We ran LDA on WMoS4 (P-6m2) (remark: doubtful: it includes the strain energy of another functional's geometry) and found that its formation energy from the elements is -1.05 eV atom⁻¹. We ran PET-OMat-S (machine-learned potential) on trigonal GaBSb2 (P3m1) and found that its formation energy from the elements is 0.30 eV atom⁻¹. We ran PBE on hexagonal Cs3Cl2Br (P-6m2) and found that its formation energy from the elements is -1.92 eV atom⁻¹. When WC-type niobium(III) nitride (P-6m2) is calculated with AM05, the formation energy from the elements is -1.49 eV atom⁻¹. When NbN (phase not stated) is measured, the formation enthalpy is -56.2 kcal/mol (298 K). We ran r2SCAN on monoclinic ordered Sn0.6Ge0.1Si0.3 (Cm) and found that its formation energy from the elements is 0.12 eV atom⁻¹. When cubic CdCuAl4O8 (cadmium copper aluminum oxide) (F-43m) is calculated with PBEsol, the formation energy from the elements is -2.43 eV atom⁻¹. We ran r2SCAN on monoclinic Pb2Si3 (lead silicide) (Cm) (remark: doubtful: it includes the strain energy of another functional's geometry) and found that its formation energy from the elements is 0.33 eV atom⁻¹. When tetragonal ordered Hf0.5Zr0.5O2 (P-4m2) is calculated with PBE (remark: doubtful: it includes the strain energy of another functional's geometry), the formation energy from the elements is -3.46 eV atom⁻¹. When BSb (P4/nmm) is calculated with LDA, the formation energy from the elements is 0.93 eV atom⁻¹. We ran TPSS on orthorhombic CaZrPb2Si2 (calcium zirconium lead silicide) (Imm2) (remark: doubtful: it includes the strain energy of another functional's geometry) and found that its formation energy from the elements is -0.05 eV atom⁻¹. When trigonal titanium(IV) oxide (TiO2) (P3_221) is calculated with PBE, the formation energy from the elements is -2.98 eV atom⁻¹. Measurements on TiO2 (P42/mnm) find a formation enthalpy of -943.9 kJ/mol (298 K, CODATA review of thermochemical data). When hexagonal InBP2 (P-6m2) is calculated with rVV10, the formation energy from the elements is 0.95 eV atom⁻¹. When monoclinic Pt3NiTi2Si2 (platinum nickel titanium silicide) (Pm) is calculated with SevenNet-l3i5 (machine-learned potential), the formation energy from the elements is -0.73 eV atom⁻¹. When rhombohedral Pb7S4Se3 (R-3m) (ordering with R-3m symmetry, 43% of pairs unlike) is calculated with PET-OMat-S (machine-learned potential), the formation energy from the elements is -0.56 eV atom⁻¹. We ran revTPSS on cubic iron platinum (FePt) (Pm-3m) (remark: not the ground state) and found that its formation energy from the elements is -0.05 eV atom⁻¹. Experiment gives FePt (P4/mmm) a formation enthalpy of -45.9 kJ/mol (give or take 0.02). We ran r2SCAN on rhombohedral BaAl2ZrO6 (barium aluminum zirconium oxide) (R32) (remark: doubtful: it includes the strain energy of another functional's geometry) and found that its formation energy from the elements is -3.18 eV atom⁻¹. We ran LAK on orthorhombic GeHf3O8 (Amm2) (remark: doubtful: it includes the strain energy of another functional's geometry) and found that its formation energy from the elements is -3.36 eV atom⁻¹. We ran r2SCAN on triclinic CaZrC4 (calcium zirconium carbide) (P-1) (remark: doubtful: it includes the strain energy of another functional's geometry) and found that its formation energy from the elements is -0.21 eV atom⁻¹. We ran PBE on trigonal AlB2P2N (P3m1) and found that its formation energy from the elements is -0.07 eV atom⁻¹. We ran MACE-MPA-0 (machine-learned potential) on tetragonal Ir-Co-Al compound IrCoAl2 (P4/mmm) and found that its formation energy from the elements is -0.77 eV atom⁻¹. When orthorhombic SrCaTiSnO6 (Pmmm) is calculated with MACE-MPA-0 (machine-learned potential), the formation energy from the elements is -2.76 eV atom⁻¹. When trigonal Co-Rh-Pt compound Co2RhPt (P3m1) is calculated with optB88-vdW (remark: doubtful: it includes the strain energy of another functional's geometry), the formation energy from the elements is 0.07 eV atom⁻¹. We ran PBE+D3(BJ) on hexagonal ReSSe (P-6m2) and found that its formation energy from the elements is -0.23 eV atom⁻¹. When La2CrAlO6 (R-3) is calculated with rSCAN (remark: doubtful: it includes the strain energy of another functional's geometry), the formation energy from the elements is -3.45 eV atom⁻¹.